Computed values

tetragonal BaO₂
functional: DFT-PBE
unit-cell edge length a: 3.853 Å
c lattice constant: 6.959 Å
mass per unit volume: 5.442 g/cm3
average nearest-neighbor distance ⟨d_NN⟩: 1.907 Å
experimental value: a = 3.811, c = 6.822 Å (diffraction), density 5.43 g/cm³ (tetragonal)